Calculated properties

| Crystal | Space group | Theory | Electronic permittivity by r2SCAN | experiment |
|---|---|---|---|---|
| SrO | No. 194 | r²SCAN | 3.16 | SrO (Fm-3m): electronic permittivity 3.31 (square of refractive index, labelled sodium D line) |
| Al2Ca3Si3O12 | No. 230 | r²SCAN | 3.05 | - |
| NaSbO3 | Fd-3m | r²SCAN | 3.19 | - |
| AlPO4 | Cm | r²SCAN | 2.48 | AlPO4 (P3221): electronic permittivity 2.35 (along c, optical value quoted from Weber's handbook) |